GGA-PBE predicts that Ba2ZnOsO6 [Fm-3m] has a computed electronic band gap of 0.0 eV.
rSCAN gives InAl3P4 [P3m1] a computed electronic band gap of 1.8 eV.
In experiments on unstrained SrTiO3 (perovskite, I4/mcm), the band gap is 3.26 eV (single crystal, 3 K, optical absorption). GGA-PBEsol gives tetragonal strontium titanate (ε_[001] = +1.5%, uniaxial) a computed electronic band gap of 1.9 eV.
revPBE predicts that a 2D form of InYTe₂Cl₂ has a computed electronic band gap of 1.9 eV.
vdW-DF-cx predicts that Hf₂LaNaO₆ [Amm2, No. 38] has a computed electronic band gap of 3.5 eV.
HSE06@PBE gives Ga₃InAl₂N₆ [P31m, No. 157] a computed electronic band gap of 3.3 eV.
DFT-LDA predicts that Hg₃Mg₃Se₂Te₄ [P3m1, No. 156] (remark: doubtful: the gap is so narrow that the bands may be crossed or inverted) has a computed electronic band gap of 0.1 eV.
HSE06 hybrid DFT gives LuNbO4 [P-4m2] (at 20 GPa) a computed electronic band gap of 2.8 eV.
PBE0 gives In₂NAs [Pmn2₁, No. 31] ((001)-plane biaxial strain: +3.6%) (remark: doubtful: the step to a band edge, which was taken from another method's bands, may not hold here) a computed electronic band gap of 0.0 eV.
SCAN gives SnTiS₄ [C2/m, No. 12] (lattice fixed to that of HfSnS₄) a computed electronic band gap of 0.0 eV.
PBE0@PBE predicts that cesium strontium chloride [P1, No. 1] has a computed electronic band gap of 7.0 eV.
MS2 predicts that SnGeS₂ [P4/mmm, No. 123] has a computed electronic band gap of 0.0 eV.
Experimentally, Ag2S (α, monoclinic) has a band gap of 1.0 eV (298 K, approximate value). r2SCAN meta-GGA predicts that silver sulfide [P2₁/m, No. 11] has a computed electronic band gap of 1.5 eV.
r2SCAN+rVV10 predicts that FePd [R3̄m, No. 166] has a computed electronic band gap of 0.0 eV.
DFT-LDA gives Co₆AlTa [P6̄m2, No. 187] a computed electronic band gap of 0.0 eV.
Measurements on WTe2 (1T', 6-layer polytype) find a band gap of 0.06 eV (quantum spin Hall monolayer on bilayer graphene/6H-SiC, ARPES). WC gives tungsten ditelluride [Pnma, No. 62] a computed electronic band gap of 0.0 eV.
GGA-PBE gives BeLiAs [P6₃/mmc, No. 194] a computed electronic band gap of 1.3 eV.
GW (G0W0@PBE) predicts that ZnMg₂O₃ [P3̄m1, No. 164] has a computed electronic band gap of 5.2 eV.
HSE06@PBE gives Sn₂YKO₆ [Fm3̄m, No. 225] a computed electronic band gap of 3.5 eV.
GGA-PBEsol predicts that Al₃GaS₆ [R3, No. 146] ((0001)-plane biaxial strain: +0.8%) has a computed electronic band gap of 1.8 eV.
AM05 predicts that Sr₃RbAsSe₂ [P4/mmm, No. 123] ((001)-plane biaxial strain: -2%) has a computed electronic band gap of 0.0 eV.
HSE06@PBE gives wurtzite-derived zinc silicon nitride ((010)-plane biaxial strain: +2%) a computed electronic band gap of 4.4 eV.
When unstrained ZnAg2GeS4 (phase not stated) is measured, the band gap is 2.5 eV (powder). HSE06@PBE gives ZnAg₂GeS₄ [I4̄, No. 82] ((001)-plane biaxial strain: +1.5%) a computed electronic band gap of 2.1 eV.
SCAN gives Ta₃NaO₈ [Pmmn, No. 59] (ε_[010] = +2.4%, uniaxial) a computed electronic band gap of 3.6 eV.